Formula, Space group, System, experiment, Functional, Remark, Result
Fe2P-type Pd2Ge, -, -, -, BEEF-vdW, -, density of states within about 0.4 eV of the Fermi level 0.259 states/eV per atom
MgAs2, I4122, -, -, PBEsol, -, volume 23.7 Å³ per atom
PdMn3B2, Fmm2, -, -, r2SCAN-L, -, calculated band gap 0.00 eV
Ca3SeSi2C, Cmmm, -, -, PBEsol, -, density of states within about 0.4 eV of the Fermi level 0.261 states/eV per atom; highest zone-centre vibration of the computed cell 1035 cm⁻¹
rhombohedral Sb, R-3m, -, volume 30.14 Å³/atom (diffraction), PET-OMAD-S (machine-learned potential), -, volume 29.8 Å³ per atom
Li2CaMgBr5Cl, P1, -, -, PBEsol, -, mean electronic relative permittivity 3.438; long-wavelength refractive index (mean over directions) 1.854
Al6N5P, P31m, -, -, r2SCAN+rVV10, -, electron effective mass 0.30 electron masses
Mo3WSe12, P-1, -, -, LDA, -, calculated band gap 0.00 eV
CsLiSnS2, C2/m, -, -, PET-OMAD-S (machine-learned potential), -, elastic Debye temperature 179.3 K
La8AgAuAl2, I4/mmm, -, -, vdW-DF-C09, -, volume 28.4 Å³ per atom
Mg2WPt3, P4/mmm, -, -, r2SCAN+D3(BJ), -, formation energy -0.65 eV per atom
AgZn2InSe4, I-42m, -, -, AM05, without LO-TO splitting, highest zone-center phonon 219 cm⁻¹
CaLaGa4, Imm2, -, -, HISS, -, volume 22.2 Å³ per atom
Sb3AsS2Se4, Cm, -, -, MACE-MPA-0+D3(BJ) (machine-learned potential), without LO-TO splitting, highest zone-center phonon 238 cm⁻¹
Ba2AuSi, R3m, -, -, MS-B86bl, -, formation energy -0.54 eV per atom
Na2CuAs, Cmcm, -, -, PBEsol, -, formation energy -0.33 eV per atom
Ti2Pt2GeSi, R3m, -, -, evGW@r2SCAN, -, calculated band gap 1.51 eV
InAlS2, I4/mcm, -, -, PET-OMat-S (machine-learned potential), -, bulk modulus 31 GPa
GeSiO4, Cmmm, -1% (001) biaxial strain, -, HSEsol, -, calculated smallest direct gap 5.341 eV
YTiAu2Ge2, P3m1, -, -, MACE-MPA-0 (machine-learned potential), -, bulk modulus 92 GPa
Ag2O3, Fdd2, -1.5% uniaxial strain parallel to [001], unstrained Ag2O3 (Fdd2): volume 12.36 Å³/atom (diffraction), r2SCAN+D4+SOC, -, volume 12.2 Å³ per atom
Cs2Cu2Cl2IBr, Amm2, "+4.5% [001] uniaxial strain, lateral dimensions fixed", -, PBEsol, -, calculated band gap 1.63 eV
YIn4As5, I-4m2, -, -, PBEsol, without LO-TO splitting, highest zone-center phonon 235 cm⁻¹
Rh3IrAl4, P4/mmm, -, -, MACE-MPA-0 (machine-learned potential), -, volume 13.5 Å³ per atom